Formula & Symmetry & Case & Theory & Remark & Result & expt. \\
\hline
CrIr3 & Cmcm & - & HISS & doubtful: a missing or small moment may come from starting with too little spin, or none & density of states within about 0.4 eV of the Fermi level 0.619 states/eV per atom & - \\
CsKMoOF5 & Imm2 & -1% biaxial strain in the (010) plane & DFT-r2SCAN & - & largest spin moment on one atom 0.896 μB; energy relative to the unstrained cell 0.602 meV/atom; mean in-plane stress, positive in tension -0.215 GPa & - \\
Ba2SrCaP2O & Cmme & - & MS-PBEl & - & energy relative to the Immm order -6.850 meV/atom & - \\
Zr12Al5InN6 & P-62m & - & PET-OMat-S (machine-learned potential) & - & formation energy -1.1 eV/atom & - \\
MnNiCl6 & P-31m & - & vdW-DF-cx & - & hole mass (harmonic mean over directions) 1.484 m_e; largest spin moment on one atom 2.764 μB & - \\
Cs$_{2}$Li$_{2}$RhO$_{4}$ & Immm & - & SCAN+rVV10 & - & largest spin moment on one atom 0.543 μB & - \\
Li$_{2}$CsAsI$_{6}$ & R$\bar{3}$ & - & DFT-PBEsol & without LO-TO splitting & highest zone-center phonon frequency 261 cm-1 & - \\
CaPdGe & P21/c & on the lattice of CaPdSi & DFT-r2SCAN & - & calculated band gap 0.0 eV & - \\
RhNi$_{6}$Au & P4/mmm & - & SOGGA & - & density of states within about 0.2 eV of the Fermi level 1.466 states/eV per atom; spin polarisation near the Fermi level -58.44 %; largest spin moment on one atom 0.804 μB & - \\
AgIn$_{2}$F$_{7}$ & R$\bar{3}$m & -2.25% uniaxial deformation along [0001] & DFT-HSE06 & - & lattice constant a 3.846 Å; lattice constant c 31.41 Å; density 5.823 g/cm³; mean distance to the nearest neighbour 2.176 Å; shortest distance from Ag to its first shell of neighbours 2.502 Å; longest distance from Ag to its first shell of neighbours 2.725 Å & - \\
ordered Na$_{2}$AuI$_{2.5}$Cl$_{0.5}$ & C2/m & - & DFT-HSE06 & - & density 5.114 g/cm³; mean distance to the nearest neighbour 2.872 Å; lattice constant a 7.972 Å; lattice constant b 12.97 Å; lattice constant c 7.940 Å; β of the conventional cell 113.9 ° & - \\
LaTa$_{2}$Ge$_{2}$ & I4/mmm & - & vdW-DF-cx & doubtful: it includes the strain energy of another functional's geometry & formation energy -0.6 eV/atom & - \\
Sn2ZnO2Cl2 & C2/m & - & TASK & - & hole mass (harmonic mean over directions) 0.962 m_e & - \\
GeH$_{3}$Cl & Cmc2$_{1}$ & +2% isotropic strain within the (001) plane & r²SCAN+D3(BJ) & - & volume 16 Å³/atom & - \\
Fe7TlN2 & P4/mmm & - & PET-OMat-S (machine-learned potential) & - & elastic constant C44 36.05 GPa; Poisson's ratio (Hill average) 0.343; longitudinal speed of sound in a polycrystal 4.839 km/s; transverse speed of sound in a polycrystal 2.365 km/s; elastic Debye temperature 350.6 K & - \\
MgNbRuAl & F$\bar{4}$3m & - & N12 & - & bulk modulus 156 GPa & - \\
BaLiSeF & P4/nmm & - & SevenNet-0 (machine-learned potential) & - & elastic constant C44 23.72 GPa; Poisson's ratio (Hill average) 0.290; longitudinal speed of sound in a polycrystal 3.925 km/s; transverse speed of sound in a polycrystal 2.134 km/s; elastic Debye temperature 252.5 K & - \\
Pt$_{3}$CuAl$_{4}$ & Pmmm & - & DFT-PBEsol & doubtful: two programs disagree under PBEsol & refractive index at 193 nm 1.668 & - \\
MoW3S3Se5 & P3m1 & - & HSE06+D3(BJ) & doubtful & calculated band gap 0.5 eV & - \\
ordered Sn$_{1.5}$Si$_{1.5}$N$_{4}$ & C2 & +1.5% uniaxial deformation along [001] & GW (G₀W₀@r²SCAN) & - & calculated smallest direct gap 3.035 eV & - \\
Pb$_{2}$CSn & Ama2 & +1% isotropic strain within the (001) plane & DFT-HSE06 & - & density of states within about 0.2 eV of the Fermi level 0.276 states/eV per atom & - \\
CaMnRuSi$_{2}$ & I$\bar{4}$m2 & magnetic configuration: parallel & DFT-HSE06 & - & net magnetic moment 0.6 μB/atom & - \\
Y$_{2}$SeO$_{6}$ & I$\bar{4}$2m & -3% isotropic strain within the (110) plane & HSE06+BSE & - & binding energy of the lowest direct exciton 1.078 eV; refractive index at 589 nm with excitons 1.978 & - \\
SrPbSn2O6 & I-42m & - & DFT-HSE06 & - & onset of strong absorption (10 per μm) 4.835 eV; reflectance at 589 nm 12.31 %; refractive index at 589 nm 2.081; extinction coefficient at 589 nm 0.000; refractive index at 193 nm 2.449; extinction coefficient at 193 nm 0.903 & - \\
Hf4Ru3Co & Pmmm & +0.5% biaxial strain in the (001) plane & PET-OMat-S (machine-learned potential) & - & volume 17 Å³/atom & - \\
NiSe2 & P63/mmc & - & OFR2 & doubtful: it includes the strain energy of another functional's geometry & formation energy -0.2 eV/atom & NiSe2 (Pa-3): formation enthalpy -109 kJ/mol (give or take 0.044, at 298 K) \\
Co5SnAs2 & Immm & - & DFT-PBEsol & - & net magnetic moment 0.1 μB/atom & - \\
HfWCSi & R3m & P = 20 GPa & DFT-r2SCAN & - & volume 13 Å³/atom & - \\
inverse perovskite Sr$_{3}$GeO & Pnma & - & DFT-HSE06 & doubtful: the k-mesh, or the interpolation on it, may be too coarse & onset of strong absorption (10 per μm) 1.150 eV; reflectance at 589 nm 35.73 %; refractive index at 589 nm 3.672; extinction coefficient at 589 nm 1.011 & - \\
TiCoCuAl & F$\bar{4}$3m & - & EAM (force field) & without LO-TO splitting & highest zone-center phonon frequency 256 cm-1 & - \\
LaAu$_{4}$Al$_{3}$ & P4/mmm & fixed LaAu$_{4}$Ga$_{3}$ cell & DFT-r2SCAN & - & bulk modulus 100 GPa & - \\
Sc3AlGaN5 & Imm2 & - & rSCAN & - & mean electron effective mass 0.37 m_e & - \\